Calculations on MgCu2SiS4 (I-42m) with PET-OMat-S (machine-learned potential) yield a modulus of rigidity (Hill average) of 29.63 GPa, an isotropic Young's modulus in the Voigt–Reuss–Hill (VRH) scheme of 78.64 GPa, a C11 of 105.1 GPa, a C12 of 66.09 GPa, a C13 of 61.97 GPa and a C33 of 93.85 GPa.

Calculations on V3Cr3Ge2 (R32) with PBEsol yield a min. optical phonon freq. at Γ (imag. as negative) of 155.8 cm-1.

With mBEEF, we obtain for CrMn3Ni2 (Amm2) (at 12 GPa) an electronic DOS in a window of about ±0.2 eV centered on the Fermi energy of 1.195 states/eV per atom.

With r2SCAN+D3(BJ), we obtain for 6R-tantalum(IV) sulfide (under uniaxial strain of -0.8% in the [1-100] direction) an electronic DOS in a window of about ±0.2 eV centered on the Fermi energy of 0.556 states/eV per atom, a strain energy Es of 0.743 meV/atom and a stress along the uniaxial loading direction (positive for tension) of -1.513 GPa.

Calculations on Ga2AlBN4 (Pm) with PBEsol (remark: without LO-TO splitting) yield an ω_max(Γ) of 923 cm-1.

Calculations on Ag3AlGa2S6 (P31c) (under uniaxial strain of +0.8% in the [11-20] direction) with r2SCAN+rVV10 yield a calculated band-gap energy of 1.45 eV.

Calculations on rock-salt CsCl (Fm-3m) with r²SCAN yield a bulk modulus B of 15 GPa. Experimentally, CsCl (phase not stated) has a bulk modulus of 18.2 GPa (adiabatic).

With r²SCAN, we obtain for Sc2SbS (R-3m) (lattice fixed to that of Sc2BiS) a mean NN distance of 2.748 Å and a mean Sb-site bond distance (CN = 6) of 2.918 Å.

With r2SCAN+D3(BJ), we obtain for Ta2Te3 (C2/m) an a of 14.60 Å, a lattice parameter b of 3.516 Å, a c of 12.24 Å, a mass density of 9.405 g cm⁻³, a mean NN distance of 2.799 Å and a β (conventional cell) of 123.2 degrees. When it is measured, b = 3.5, c = 12.237 Å (powder, Guinier X-ray diffraction, on the paper's own axes).

Calculations on Ge3Si3C4 (Imm2) with HSE06 yield an electronic DOS in a window of about ±0.2 eV centered on the Fermi energy of 0.076 states/eV per atom.

With r²SCAN, we obtain for CrPt4AuP (P4/mmm) a min. optical phonon freq. at Γ (imag. as negative) of 55.15 cm-1.

Calculations on Zr3Pt2Si4 (C2/m) ((010) plane strained biaxially by -0.75%) with TASK yield an electronic DOS in a window of about ±0.2 eV centered on the Fermi energy of 0.248 states/eV per atom.

Calculations on Ba2Cu2STeF2 (P4mm) with PET-MAD-S 1.6 (machine-learned potential) yield a bulk modulus B of 57 GPa.

With HSE06, we obtain for zincblende aluminum nitride a calculated Eg^dir of 5.596 eV. Measurements on AlN (F-43m) find a smallest direct gap of 5.93 eV (film, spectroscopic ellipsometry).

With N12, we obtain for Ta2GaCl6 (C2/m) (lattice fixed to that of V2GaCl6) an electronic DOS in a window of about ±0.2 eV centered on the Fermi energy of 0.086 states/eV per atom.

Calculations on V7Ni (Im-3m) with PBEsol yield a ν (Hill average) of 0.381, an aggregate compressional wave velocity VP of 6.323 km/s, an isotropic aggregate VS of 2.774 km/s and an elastic-constant Debye temperature TD of 401.6 K.

With HSE06, we obtain for RbTlF2 (Amm2) a ΔHf of -2.21 eV per atom.

Calculations on C2H10N2O5 (P21212) with HSE06+BSE yield a binding energy E_bind of the lowest momentum-direct exciton of 2.984 eV.

Calculations on Fe7Sn (I4/mmm) (lattice fixed to that of Fe7Ge) with r²SCAN yield an electronic DOS in a window of about ±0.2 eV centered on the Fermi energy of 0.583 states/eV per atom, a DOS spin polarization near EF of -44.00 % and a largest local magnetic moment (spin contribution) of 2.857 μB.

Calculations on Cr4CoNiB4 (Pmmm) ((100) plane strained biaxially by +2%) with PBEsol yield an electronic DOS in a window of about ±0.2 eV centered on the Fermi energy of 0.688 states/eV per atom, a strain energy Es of 9.548 meV/atom and an average in-plane normal stress (+ tensile, − compressive) of 8.698 GPa.

With r²SCAN, we obtain for Ti3SbO2 (P-3m1) (at 6 GPa) a volume strain εV of -3.253 %.

Calculations on TiAu4 (I4/m) (+1% biaxial strain in the (001) plane) with r²SCAN yield an out-of-plane strain ε⊥ for the (001) orientation of -1.581 %.

Calculations on Zr3AlC (Pm-3m) (+1% biaxial strain in the (001) plane) with PBEsol yield an electronic DOS in a window of about ±0.2 eV centered on the Fermi energy of 0.456 states/eV per atom, a strain energy Es of 3.295 meV/atom and an average in-plane normal stress (+ tensile, − compressive) of 3.199 GPa.

Calculations on VTi2Si2C5 (P3m1) ((11-20) plane strained biaxially by -1.5%) with MACE-MPA-0 (machine-learned potential) yield a V/N of 11.5 Å³/atom.

Calculations on HfZr5C3N3 (Cm) ((001) plane strained biaxially by -2.4%) with PET-MAD-S 1.6 (machine-learned potential) yield a strain energy Es of 22.09 meV/atom and an average in-plane normal stress (+ tensile, − compressive) of -12.31 GPa.

With OFR2, we obtain for 2H-TaSe2 (P63/mmc) (-3% uniaxial strain along [11-20]) an electronic DOS in a window of about ±0.2 eV centered on the Fermi energy of 0.798 states/eV per atom.

Calculations on Ba2CdBr6 (P-31m) with HSE06 (remark: doubtful: it includes the strain energy of another functional's geometry) yield a ΔHf of -1.93 eV per atom.

With LDA, we obtain for Co3Ni3Ge2Si2 (Cm) a calculated band-gap energy of 0.00 eV.

Calculations on Ge2H6O2Te (Cmcm) with r2SCAN+D3(BJ)-ATM yield a calculated band-gap energy of 2.60 eV.

With PBEsol, we obtain for Pd7PbP2 (I4/mmm) a min. optical phonon freq. at Γ (imag. as negative) of 58.38 cm-1, a reflectivity at 589 nm of 56.37 %, a real refractive index (589 nm) of 2.611, an extinction coefficient at 589 nm of 3.301, a real refractive index (193 nm) of 1.510 and an extinction coefficient at 193 nm of 1.592.

With r²SCAN, we obtain for Sr3MnBi2O9 (P-3m1) an electronic DOS in a window of about ±0.4 eV centered on the Fermi energy of 0.082 states/eV per atom, a DOS spin polarization near EF of 8.25 % and a largest local magnetic moment (spin contribution) of 2.875 μB.

With PET-OMat-S (machine-learned potential), we obtain for Hf4MnPd3 (P4/mmm) a modulus of rigidity (Hill average) of 33.13 GPa, an isotropic Young's modulus in the Voigt–Reuss–Hill (VRH) scheme of 92.43 GPa, a C11 of 178.5 GPa, a C12 of 115.6 GPa, a C13 of 139.2 GPa and a C33 of 179.2 GPa.